Computed values

Q: What does PBE give for Heusler Cu2InZr?
A: The density ρ is 8.28 g/cc, the energy above the convex hull of competing phases is -36 meV/atom, the atomization energy per atom is 4.13 eV per atom and the density of states at the Fermi level is 0.35 per eV per atom.

Task: estimate the r²SCAN result for Cu2LiO4V (P-42m, tetragonal).
Answer: net magnetization 0.00 μ_B/atom

Q: What does r²SCAN give for KRbSn4 (Cm, monoclinic)?
A: The net magnetization is 0.00 μ_B/atom.

Task: estimate the r²SCAN result for AsCsHgRu (P4/nmm, tetragonal).
Answer: formation energy per atom -0.42 eV per atom

Q: What does HSE06 give for BeC2Li2N4 (P42/mcm, tetragonal)?
A: The net magnetization is 0.00 μ_B/atom.

Q: What does r²SCAN give for SrAlSnH (P3m1)?
A: The net magnetization is 0.00 μ_B/atom.

Task: estimate the PBEsol result for BaLaCu2Sb2 (P-3m1).
Answer: logarithmic average phonon frequency ω_log 10.1 meV, intrinsic London penetration depth 103 nm, coherence length ξ of the defect-free superconductor 2297 nm and λep⟨(ħω)²⟩ 47 meV²

Q: What does r2SCAN+rVV10 give for ZrNI (Ama2)?
A: The formation energy per atom is -1.66 eV per atom.

Q: What does r2SCAN+rVV10 give for NaLiGa2Te4 (C2/c)?
A: The density ρ is 4.71 g/cc, the energy above the convex hull of competing phases is 70 meV/atom and the atomization energy per atom is 3.00 eV per atom.

Q: What does r²SCAN give for BiNa5O5 (C2/m, monoclinic)?
A: The formation energy per atom is -1.51 eV per atom.

Q: What does r²SCAN give for Ru3Ti5 (Im-3m, cubic)?
A: The atomic volume is 14.9 Å^3/atom.

Task: estimate the anisotropic Eliashberg theory in PBEsol result for BiMgRh (F-43m, cubic).
Answer: superconducting transition temperature from anisotropic Eliashberg theory 0.9 K

Task: estimate the r2SCAN+rVV10 result for GaIrTi (P63/mmc, hexagonal).
Answer: formation energy per atom -0.76 eV per atom

Q: What does r2SCAN+rVV10 with independent particles and HSE06's gap, where absorption reaches 1 per μm give for HgNa2O2 (I4/mmm, tetragonal) (remark: by direct transitions alone, 0.84 eV above the indirect gap)?
A: The photon energy at α = 1 × 10⁴ cm⁻¹ is 3.74 eV.

Task: estimate the a learned potential, harmonic, on a structure that the potential relaxed and DFT didn't result for Hf2In5 (P4/mbm).
Answer: minimum optical mode frequency at Γ from a machine-learning force field (MLFF, imaginary modes negative) 50 cm^-1, ω_max(Γ) (MLIP, no LO-TO splitting) 179 cm^-1, lowest phonon frequency at cell-doubling wavevectors from a machine-learning potential (negative if imaginary) 33 cm^-1, largest imaginary phonon frequency from a machine-learning potential (given as negative, 0 if none) 0 cm^-1, highest phonon frequency from a machine-learned interatomic potential 179 cm^-1 and ⟨ωph⟩ (ML potential) 111 cm^-1

Task: estimate the r²SCAN result for BiHK2 (Pnma, orthorhombic).
Answer: formation energy per atom -0.38 eV per atom

Q: What does r²SCAN give for Na2NbS4Ta (P-6m2, hexagonal)?
A: The atomic volume is 17.7 Å^3/atom.

Q: What does r2SCAN+rVV10 give for α-MnS (Fm-3m, cubic)?
A: The atomic volume is 17.0 Å^3/atom.
Experimentally, it has a volume of 17.82 Å³/atom (diffraction).

Q: What does a constant relaxation time in r2SCAN with spin-orbit coupling give for LiBiTe2 (R-3m) (temperature: 300, doping: 20)?
A: The n-type Seebeck coefficient S (CRTA, n = 10²⁰ cm⁻³, T = 300 K) is -70 μV/K and the thermopower at 300 K for hole doping of 10²⁰ cm⁻³ within the constant scattering time approximation is 207 μV/K.

Q: What does r2SCAN, Reuss's bound at 300 K give for Al9Os3Th2 (Cmcm, orthorhombic)?
A: The r2SCAN Reuss-averaged bulk modulus at 300 K is 139.1 GPa.

Q: What does a learned potential, Reuss's bound at 300 K, on a structure that the potential relaxed and DFT didn't give for B4RhY (Cmmm, orthorhombic)?
A: The KR (300 K, MLIP) is 211.3 GPa.

Q: What does a learned potential, on a structure that the potential relaxed and DFT didn't give for BH2Ru2 (P63/mmc, hexagonal)?
A: The equilibrium volume V0 from ML force field relaxation only (no DFT relaxation) is 7.88 Å^3/atom, the energy of formation ΔEf from a machine-learned interatomic potential at the geometry optimized with that potential rather than DFT is 0.021 eV per atom and the machine-learned force field energy above the hull of competing phases (MLFF-optimised geometry, not optimised by DFT) is 162 meV/atom.

Task: estimate the a learned potential, at 300 K with vibrations, on a structure that the potential relaxed and DFT didn't result for B2GaRh5Zn2 (P4/mbm, tetragonal).
Answer: volume at 300 K from a machine-learned potential including vibrational effects 12.34 Å^3/atom

Q: What does r²SCAN give for C2CoLa (Cc, monoclinic)?
A: The net magnetization is 0.00 μ_B/atom.